Calculated properties

crystal  space group  system  theory  remark  result  observed
PbP  -  nanosheet  DFT-PBE  -  theoretical band gap 0.65 eV  -
Ag₃Ni₃Sn₂  Pm  -  DFT-PBEsol  -  mean density of states in a window of roughly ±0.2 eV centred on EF 0.513 states/eV per atom  -
wurtzite BeSe  P6₃mc  -  DFT-PBE  -  theoretical direct band gap 3.963 eV  BeSe (zincblende, F-43m): smallest direct gap 5.5 eV (direct gap at zone centre)
Sr2HfTiO6  P4/mmm  at 20 GPa  DFT-PBEsol  -  me* 0.56 m_e  -
Ge₃Si₇  Cm  -1.6% [010] uniaxial strain  GFN1-xTB (tight binding)  -  strain energy Es 2.185 meV/atom; applied uniaxial stress (σ > 0 for tension) -1.940 GPa  -
In₅GaTe₂Se₄  -  nanosheet  revPBE  doubtful  IP 5.29 eV  -
hexagonal WC  P-6m2  -3% biaxial strain in the (0001) plane  DFT-PBE  -  mean density of states in a window of roughly ±0.2 eV centred on EF 0.127 states/eV per atom; strain energy Es 55.40 meV/atom; ⟨σ∥⟩ (tension positive) -29.75 GPa  -
double perovskite LiLa₂RuO₆  -  biaxially strained by -0.75% in the (010) plane  HSE06@PBE  -  net spin moment 0.30 Bohr magnetons per atom  -
KLaHfNbO₆  F-43m  external pressure of 3 GPa  DFT-PBEsol  -  average volume per atom 13.1 Å3/atom  -
CdMnSeTe  R3m  -  DFT (LDA)  not the ground state  orientationally averaged effective hole mass (harmonic average) 0.138 m_e; largest local spin magnetic moment μ_spin 4.715 Bohr magnetons  -
HfZrTi₂Si₈  Cm  external pressure of 2 GPa  DFT (LDA)  -  mean density of states in a window of roughly ±0.4 eV centred on EF 0.275 states/eV per atom  -
BiSbTe2  P3m1  -2.4% biaxial strain in the (0001) plane  PBE+D3(BJ)  -  strain energy Es 8.204 meV/atom; ⟨σ∥⟩ (tension positive) -1.721 GPa  -
vacancy-ordered double perovskite Rb2SnBr6  Fm-3m  -  DFT-PBEsol  -  average volume per atom 33.3 Å3/atom  -
SiC  P3m1  biaxially strained by -1.5% in the (0001) plane  DFT-PBE  without LO-TO splitting  highest phonon wavenumber at q = 0 (without LO–TO splitting) 924 cm-1  unstrained SiC (3C (zinc blende), F-43m): highest zone-centre phonon 797.5 cm⁻¹ (292 K, FTIR reflectance)
tetragonal ZrO₂  -  external pressure of 1.5 GPa  GW (G0W0@LDA)  doubtful: the result may have an error that comes from the set-up or the analysis  theoretical direct band gap 5.713 eV  ZrO2 (tetragonal, P42/nmc): smallest direct gap 5.87 eV (film, nanostructure, 5 nm layers in Al2O3 nanolaminate, Al2O3 absorption subtracted, optical transmission and reflection)
InAlN2  I-42d  +2.4% biaxial strain in the (001) plane  MS2  -  theoretical band gap 1.35 eV  Al0.5In0.5N (alloy, wurtzite, P63mc): optical gap 2.56 eV (film, sputtered on sapphire, degenerate n-type 10^20-10^21 cm-3, Burstein-Moss shifted)